With SevenNet-0 (machine-learned potential), we obtain for Li2TaNbO6 [C2] (-1% biaxial strain in the (100) plane) a mean atomic volume of 12 Å³/atom.

With CHGNet 0.3.0 (machine-learned potential), we obtain for CdHfAs2O8 [I-4m2] (ε_biax = -1.6% in the (001) plane) a mean atomic volume of 12 Å³/atom.

Calculations on Hf2Zr4C3N3 [C2/m] (+2.4% biaxial strain in the (100) plane) with PBE yield a mean atomic volume of 13 Å³/atom.

Calculations on K3PtO2 [P4_2/mnm] with PBE yield a mean atomic volume of 23 Å³/atom.

Calculations on RbLaOSe [Pmm2] with PBE yield a mean atomic volume of 33 Å³/atom.

With PBEsol, we obtain for B2 nickel monoaluminide a mean atomic volume of 12 Å³/atom. Experimentally, it has a volume of 11.96 Å³/atom (diffraction).

Calculations on NbSSe [R3m] with PBE+D3(BJ) yield a mean atomic volume of 20 Å³/atom.

With LDA, we obtain for CoV2Se4 [C2/m] (uniaxial strain ε = +1% along [100]) a mean atomic volume of 16 Å³/atom.

With PBEsol+D3(BJ), we obtain for cubic perovskite BiAlO3 (at p = 8 GPa) a mean atomic volume of 10 Å³/atom.

With PET-MAD-S 1.6 (machine-learned potential), we obtain for CaMgGe2Si2 [R3m] (uniaxial strain ε = -1.5% along [1-100]) a mean atomic volume of 21 Å³/atom.

With AM05, we obtain for ordered Zr0.5Hf0.5O2 [P-4m2] a mean atomic volume of 11 Å³/atom.

With PBE+D3(BJ), we obtain for Zn2AsBr [P3m1] a mean atomic volume of 25 Å³/atom.

Calculations on ferroelectric LN [R3c] with PBEsol yield a mean atomic volume of 11 Å³/atom. Measurements on it find a volume of 10.62 Å³/atom (293 K, diffraction).

Calculations on ordered InAs0.2Sb0.8 [R3m] with PW91 yield a mean atomic volume of 35 Å³/atom.

Calculations on SnGe3Te4 [R-3m] with PET-OMat-S (machine-learned potential) yield a mean atomic volume of 28 Å³/atom.

With PBEsol, we obtain for FeBi2S4 [Pnma] (at p = 3 GPa) (remark: doubtful) a mean atomic volume of 19 Å³/atom.

Calculations on gallium(III) arsenide [P6_3/mmc] with MACE-MPA-0 (machine-learned potential) yield a mean atomic volume of 20 Å³/atom. In experiments on GaAs (F-43m), the volume is 22.59 Å³/atom (diffraction).

With PBEsol, we obtain for rock-salt lanthanum monoarsenide [Fm-3m] a mean atomic volume of 29 Å³/atom. Experiment gives it a volume of 29.09 Å³/atom (diffraction).

Calculations on L12 Fe3Pt with MACE-MPA-0 (machine-learned potential) yield a mean atomic volume of 13 Å³/atom. As measured, it has a volume of 14.49 Å³/atom (diffraction).

Calculations on CuGe2SnO5 [P3m1] (uniaxial strain ε = +0.75% along [1-100]) with rev-vdW-DF2 yield a mean atomic volume of 15 Å³/atom.

With LDA, we obtain for TaSnPtS6 [P3m1] a mean atomic volume of 19 Å³/atom.

With GFN1-xTB (tight binding), we obtain for Si2CGe [Pm] (at p = 4.5 GPa) a mean atomic volume of 16 Å³/atom.

Calculations on ordered In0.5Ga0.5Se [P6_3mc] with LDA yield a mean atomic volume of 26 Å³/atom.

With PBE, we obtain for ordered SnS0.2Te0.8 [I4/mmm] a mean atomic volume of 31 Å³/atom.